DFT results

## MgSnBi2 intermetallic in #123
HSE06 results
remark: doubtful: it includes the strain energy of another functional's geometry
E_f: 0.04 eV/atom

## C2H3AuClN in #11, at 0.5 GPa
r2SCAN+D3(BJ) results
remark: doubtful
electron effective mass m*: 1.05 m0

## VSiSe in #129
rev-vdW-DF2 results
near-Fermi-level density of states (DOS, window half-width ≈ 0.2 eV): 0.602 states/eV per atom

## barium lanthanum titanium carbide (BaLaTi2C5) in #123
PBEsol results
compression modulus: 124 GPa

## InAl3As2Bi2 in #156
PET-MAD-S 1.6 (machine-learned potential) results
atomic volume: 28.6 Å3/atom

## strontium scandium gold oxide (Sr2ScAuO6) in #225, at 9 GPa
HSE06 results
atomic volume: 12.3 Å3/atom

## yttrium lutetium scandium oxide (YLuSc2O6) in #164
MACE-MPA-0 (machine-learned potential) results
atomic volume: 13.5 Å3/atom

## PbBiSbB2O7 in #146
PBEsol results
hole effective mass (harmonic mean over directions): 0.649 m0

## SrCaSnPbTe4 in #10
LDA (VWN) results
calculated Eg (direct): 1.143 eV

## Bi3SbS2Te4 in #160
PBEsol+D3(BJ) results
remark: doubtful: it includes the strain energy of another functional's geometry
E_f: -0.29 eV/atom

## Cs4BiAsO5 in Cm
r2SCAN results
remark: doubtful
hole effective mass (harmonic mean over directions): 3.812 m0

## barium hafnium sulfide (Ba4Hf3S10) in #139, +2.4% shear, axes [100] and [001]
HSE06 results
calculated E_gap: 1.41 eV

## D03 triiron aluminide, uniaxial [110] strain of -0.75%
r2SCAN results
remark: doubtful: the cells may differ in a second way, such as a distortion that only some of them made, so their differences needn't come from the stated change
atomic volume: 12.2 Å3/atom

## Pb5SSe3Te in #160
r2SCAN results
remark: doubtful
hole effective mass (harmonic mean over directions): 0.141 m0

## yttrium scandium zinc nitride (YSc2ZnN) in #123
PBEsol results
near-Fermi-level density of states (DOS, window half-width ≈ 0.2 eV): 0.857 states/eV per atom
G_VRH: 69.62 GPa
Young's modulus E in the Hill approximation: 170.4 GPa
C11: 191.5 GPa
C12: 80.84 GPa
C13: 39.88 GPa

## In2Si2O7 (indium pyrosilicate) in #227, +2% (001) biaxial strain
r2SCAN results
hole effective mass (harmonic mean over directions): 1.599 m0
E_strain: 11.30 meV atom⁻¹
direction-averaged in-plane stress σip (positive for tension): 9.636 GPa

## InSb in Pmna, -3% uniaxial strain along [001]
PBEsol results
remark: doubtful
E_strain: 7.177 meV atom⁻¹

## C6H3Cl3 in #15
rVV10 results
remark: doubtful
electron effective mass m*: 1.13 m0

## tin germanide (SnGe11) in #21, -1% (010) biaxial strain
rVV10 results
near-Fermi-level density of states (DOS, window half-width ≈ 0.4 eV): 0.051 states/eV per atom

## alpha-quartz SiO2 in P3221
r2SCAN results
E_f: -3.02 eV/atom
observed: formation enthalpy = -910.94 kJ/mol (alpha quartz)

## magnesium hafnium nitride (MgHf3N4) in #139, uniaxial [001] strain of +1.5%
r2SCAN results
atomic volume: 11.3 Å3/atom

## gold germanide (Au4Ge) in #121
PBEsol results
E_f: 0.08 eV/atom

## hafnium zirconium vanadium sulfide (HfZrVS6) in #8, spin-paired calculation
r2SCAN+D3(BJ) results
calculated E_gap: 0.00 eV

## W2Rh2CoAl5 intermetallic in #2, C2/m ordered phase
PBEsol results
near-Fermi-level density of states (DOS, window half-width ≈ 0.4 eV): 0.457 states/eV per atom

## AuCuIn2Se2Te2 in #5
r2SCAN results
E_f: -0.39 eV/atom

## RhAu intermetallic in #141
r2SCAN results
atomic volume: 15.7 Å3/atom

## TiCoCuAl intermetallic in #216
EAM (force field) results
remark: without LO-TO splitting
ω_max(Γ): 256 cm⁻¹

## strontium calcium gallium phosphide (Sr2CaGa2P4) in #1
r2SCAN results
electron effective mass m*: 0.43 m0

## α-zirconium monosilicide
PBEsol+SOC results
near-Fermi-level density of states (DOS, window half-width ≈ 0.4 eV): 0.305 states/eV per atom

## CuAg2VS3Se in #8
HSE06 results
remark: doubtful
electron effective mass m*: 3.91 m0

## BaSiO3 (barium metasilicate) in #19, -2.4% (100) biaxial strain
r2SCAN results
cell parameter a: 4.657 Å
length of lattice vector b: 5.482 Å
lattice constant c: 12.18 Å
mass per unit volume: 4.560 g/cc
average nearest-neighbor distance: 1.808 Å
smallest first-neighbour distance of silicon: 1.595 Å
observed: BaSiO3 (P212121): a = 4.585, b = 5.619, c = 12.45 Å (powder XRD, on the paper's own axes); unstrained BaSiO3 (orthorhombic, P212121): density = 4.399 g/cm³ (298 K)

## LiReO4 (lithium rhenate(VII)) in #110
PBE0 results
calculated Eg (direct): 6.791 eV
G_VRH: 12.13 GPa
Young's modulus E in the Hill approximation: 31.50 GPa
C11: 39.92 GPa
C12: 12.91 GPa
C13: 22.66 GPa